First-principles data

SnCl2 [P-3m1] by rVV10 => theoretical density 3.515 g/cm³, average nearest-neighbour interatomic distance 2.898 Å, unit-cell parameter a 4.289 Å, c 5.624 Å, mean distance d$_{avg}$ of the 6 nearest atoms from the Sn site 2.898 Å; vs lab value: SnCl2 (Pnma): density = 3.951 g/cm³
Au3PS4 [Pmn21], on the lattice of Ag3PS4 by GGA-PBEsol => hole effective mass m$_{h}$* harmonically averaged over directions 0.733 m0
rhombohedral In$_{5}$P$_{2}$As$_{3}$ [R3m, No. 160] by LDA => formation energy per atom -0.20 eV/atom
α-cristobalite SiO$_{2}$, +1.12% [110]/[001] shear strain by HSE06@PBE => calculated E$_{g}$ (direct) 7.404 eV; vs lab value: unstrained SiO2 (P42/mnm): optical gap = 8.75 eV (single crystal, 290 K, optical absorption threshold)